DFT results

- hcp ruthenium metal (space group P6₃/mmc, hexagonal), P = 12 GPa: GFN1-xTB (tight binding) average volume per atom 13 A^3/atom [observed: Ru (P63/mmc) at ambient pressure: volume = 13.57 Å³/atom (diffraction)]
- Ag₂Cu₂Al (space group Immm, orthorhombic): GGA-PBEsol density of electronic states g(E) within roughly 0.2 eV on either side of the Fermi level 0.279 states/eV per atom
- Cu₃TeS₃Cl (space group R3m, rhombohedral), ε_biax = +3% in the (0001) plane: B3PW91 computed direct band gap 1.773 eV
- cesium hexabromoselenate (space group Fm3̄m, cubic), +2.4% strain along the [111] axis, no transverse cell relaxation: GGA-PBEsol mean nearest-neighbor separation 2.846 Å, minimum first-shell distance around Br 2.580 Å, longest Br–neighbour distance in the first coordination sphere 2.580 Å
- PdAuAg₆ (space group P4/mmm, tetragonal), -3% strain along the [001] axis, no transverse cell relaxation: MS2 computed electronic band gap 0.0 eV
- In₂GaP₂Bi (space group P3m1, trigonal), ε_biax = -0.5% in the (0001) plane: LDA density of electronic states g(E) within roughly 0.2 eV on either side of the Fermi level 0.032 states/eV per atom, energy difference ΔE with respect to the unstrained lattice 0.545 meV/atom, avg. in-plane stress (+ = tension) -0.670 GPa
- SnPtS₄ (space group P2/m, monoclinic): PBE+D3(BJ) computed direct band gap 1.098 eV
- hexagonal titanium diboride: CHGNet 0.3.0 (machine-learned potential) (remark: without LO-TO splitting) highest phonon wavenumber at q = 0 (without LO–TO splitting) 636 cm^-1
- HfSSe (space group P2/m), +0.75% biaxial strain in the (100) plane: GW (G₀W₀@LDA) computed direct band gap 1.304 eV
- rock-salt LiCl (space group Fm-3m), +1.6% biaxial strain in the (110) plane: rSCAN average volume per atom 17 A^3/atom [observed: unstrained LiCl (Fm-3m): volume = 17.00 Å³/atom (diffraction)]
- ordered Si₀.₅Ge₀.₅ (space group Pmma, orthorhombic), ε_biax = -1% in the (001) plane: Tersoff (force field) average volume per atom 21 A^3/atom
- ordered Hf₀.₂₅Zr₀.₂₅Ti₀.₅N (space group Pmmm, orthorhombic), ε_biax = +1.6% in the (010) plane: GGA-PBEsol average volume per atom 11 A^3/atom
- cubic zirconium(IV) nitride: HSE06@PBE computed direct band gap 1.905 eV [observed: band gap = 1.6 eV (cubic Th3P4 type, direct; spectroscopy combined with theory, soft X-ray spectroscopy)]
- ordered Hf₀.₇₅Zr₀.₂₅S₁.₅Se₀.₅ (space group Pm, monoclinic), ε_biax = +3% in the (001) plane: PET-MAD-S 1.6+D3(BJ) (machine-learned potential) average volume per atom 24 A^3/atom
- B2 ZnRh: r²SCAN average volume per atom 13 A^3/atom
- ordered Cd₀.₂₅Zn₀.₇₅Te (space group Cm, monoclinic), ε_biax = -0.75% in the (001) plane: WC directional harmonic mean hole mass ⟨1/m_h*⟩⁻¹ 0.182 m_e, energy difference ΔE with respect to the unstrained lattice 0.689 meV/atom, avg. in-plane stress (+ = tension) -0.491 GPa
- ZnInAlO4 (space group Imma): GGA-PBEsol (remark: without LO-TO splitting) highest phonon wavenumber at q = 0 (without LO–TO splitting) 646 cm^-1
- HfIr₂ (space group Fd3̄m, cubic), same cell size and shape as HfCo₂: r²SCAN DOS at E_F 0.653 states/eV per atom
- ordered Cd₀.₆₂₅Zn₀.₃₇₅Te (space group Cm, monoclinic): Stillinger-Weber (force field) arithmetic mean of the Voigt and Reuss shear moduli 20.37 GPa, polycrystalline Young's modulus (Hill) 53.35 GPa, Poisson's ratio (Voigt–Reuss–Hill average) 0.309, aggregate compressional wave velocity V_P 3.562 km/s, polycrystalline transverse sound velocity 1.872 km/s, Debye temperature from elastic wave velocities 196.8 K
- In₃Cu₅O₄ (space group Pm, monoclinic): GGA-PBE (remark: doubtful: the gap is so narrow that the bands may be crossed or inverted) computed electronic band gap 0.1 eV
- CrB-type NdGa: GGA-PBE computed electronic band gap 0.0 eV
- GaSc6InN8 (space group C2/m): SevenNet-0 (machine-learned potential) minimum optical phonon frequency ω_min at the Γ point (imaginary modes negative) 113.7 cm^-1
- zinc silicon nitride (space group R3m, rhombohedral): PBE+D3(BJ) average volume per atom 11 A^3/atom
- WC-type molybdenum phosphide: PET-OMat-S (machine-learned potential) compression modulus 209 GPa [observed: bulk modulus = 213 GPa (WC-type hexagonal, powder, 300 K, high-pressure synchrotron XRD)]